## RhPt₃ (#47)
DFT (r2SCAN) results
volume: 15 Å^3/atom

## Li5CuO4 (C2/m)
DFT-PBEsol results
volume: 9 Å^3/atom

## Ca6AgAuGa4 (I4/mmm)
PET-OMat-S (machine-learned potential) results
volume: 25 Å^3/atom

## Ag₂ZnSiS₂Se₂ (#42)
DFT (r2SCAN) results
volume: 22 Å^3/atom

## Mg₃Zr₂ (#166), biaxially strained by +3% in the (0001) plane
DFT-PBEsol results
volume: 24 Å^3/atom

## HgAt₂ (#36)
rVV10 results
volume: 42 Å^3/atom

## InAl₃N₃P (#6), biaxially strained by -0.75% in the (001) plane
DFT-PBEsol results
volume: 14 Å^3/atom

## ordered Mg₀.₇₅Hg₀.₂₅S (#215), uniaxial strain ε = -0.75% along [001]
DFT (LDA) results
volume: 22 Å^3/atom

## MgCrO₄ (#141)
DFT (r2SCAN) results
volume: 11 Å^3/atom
observed: MgCrO4 (Cmcm): volume 11.78 Å³/atom (diffraction)

## Ruddlesden-Popper Ba₂ZrO₄ (#139)
rigid-ion Morse (force field) results
volume: 17 Å^3/atom
observed: volume 17.16 Å³/atom (diffraction)

## Mg2GaSi (Amm2), -0.75% uniaxial strain along [100]
r2SCAN+SOC results
volume: 19 Å^3/atom

## KRbGeAs₂ (#46)
hybrid DFT (HSE06) results
volume: 33 Å^3/atom